crystal  symmetry  system  theory  remark  result  experimental value
HfWN2(11-20) surface  P-6m2  8.8 Å thick layer  DFT-PBE  -  surface energy 2.30 J/m2  -
Ir2AgCu2Al5  Cm  V_Al^{0} center (next to 2 Ag, 2 Al, 3 Cu and 3 Ir), 30-atom supercell  DFT-PBE  -  mean outward shift of the defect site's first shell of neighbours -0.018 Å; largest shift of a host atom 0.318 Å  -
Ba2ZrTiO6  Fm-3m  N_O center, 16.7% N doping  DFT-PBE  -  net spin moment of the cell 1 μB; largest spin moment on one atom 0.514 μB  -
γ-aluminum hydride(010) surface  -  11.0 Å thick layer  SCAN  -  computed smallest direct gap 3.443 eV  bulk AlH3 (R-3c): optical gap 3.72 eV (powder, UV-vis diffuse reflectance absorption edge)
CoCuAl2  P4/mmm  -  DFT-PBEsol  -  volume 12.1 Å³/atom  -
Bi2OS2  P4/nmm  sheet, 2 layers  r2SCAN+D3(BJ)  -  cleavage energy 0.62 J/m2  -
ZrCl4  P2/c  -  PBE+D3(BJ)  -  formation energy -1.95 eV/atom  formation enthalpy -233 kcal/mol (298 K)
CrPtSe4  P-3m1  Sb_Se center (next to 3 Cr), 1 out of 16  LAK  doubtful: it includes the strain energy of another functional's geometry  substitution energy 1.08 eV  -
RhO2  P42/mnm  (110) surface, 9.5 Å film  optB88-vdW  -  density of states within about 0.2 eV of the Fermi level 0.809 states/eV per atom  -
KFeTe2  C2/c  (010) biaxial strain, ε∥ = +3%  DFT-PBEsol  -  computed gap between filled and empty levels 0.190 eV  -
TaVO5  Pmc2_1  -  DFT-PBEsol  -  volume 11.8 Å³/atom  TaVO5 (Pnma): volume 16.19 Å³/atom (diffraction)
wurtzite indium arsenide(10-10) surface  P6_3mc  7.5 Å thick layer  DFT-PBEsol  -  surface energy 0.46 J/m2  InAs (F-43m): surface energy 0.43 J/m² (single crystal, (110) face, indentation)